First-principles data

common salt by PBEsol+D3(BJ) => Hill shear modulus 17.89 GPa, Young's modulus (Voigt–Reuss–Hill average) 44.86 GPa, C$_{11}$ 71.14 GPa, C$_{12}$ 9.97 GPa, C$_{44}$ 12.30 GPa, Voigt-Reuss-Hill Poisson ratio ν$_{VRH}$ 0.254; vs lab value: shear modulus 14.7 GPa (halite, 298 K), Young's modulus 40 GPa (rock salt), C11 49.1 GPa (halite, single crystal, 298 K), C12 12.4 GPa (single crystal, 298 K, adiabatic), C44 12.87 GPa (cubic, single crystal, 298 K), Poisson's ratio 0.25 (cubic, polycrystal, 293 K)
palladium diantimonide [Pa$\bar{3}$] by PET-OMat-S (machine-learned potential) => volume per atom 23.6 Å³ per atom; vs lab value: volume 22.51 Å³/atom (diffraction)
ordered Hf$_{0.25}$Ti$_{0.75}$N [C2/m], (0 1 0)-oriented surface, 6.1 Å thick film by DFT (PBEsol) => avg. NN distance r$_{NN}$ 2.012 Å, vertical distance between the film's topmost and bottommost nuclei 4.529 Å, min. internuclear distance 1.944 Å
Ti$_2$CN [P4/mmm], (1 1 0)-oriented surface, 4.2 Å thick film by DFT (PBEsol) => workfunction 3.34 eV
TiPBr [P3m1], neutral bromine antisite on the phosphorus site, vs. pure elements, 27 atoms/cell by PET-OMat-S (machine-learned potential) (remark: doubtful: it includes the strain energy of another functional's geometry) => energy of formation -1.10 eV
Sc4In3N7 [C2/m], neutral In-on-Sc antisite (site 1 of 2), 28-atom cell by DFT (r2SCAN) => average outward movement of the atoms coordinating the defect site 0.045 Å, largest displacement of a host atom 0.072 Å
diantimony tritelluride [Immm], (1 0 0)-oriented surface, 4.3 Å thick film by DFT (PBEsol) => surface formation energy 0.29 J/m^2
T′-lanthanum copper oxide [I4/mmm], (1 0 0)-oriented surface, 9.9 Å thick film by DFT (r2SCAN) (remark: doubtful: it includes the strain energy of another functional's geometry) => surface formation energy 1.11 J/m^2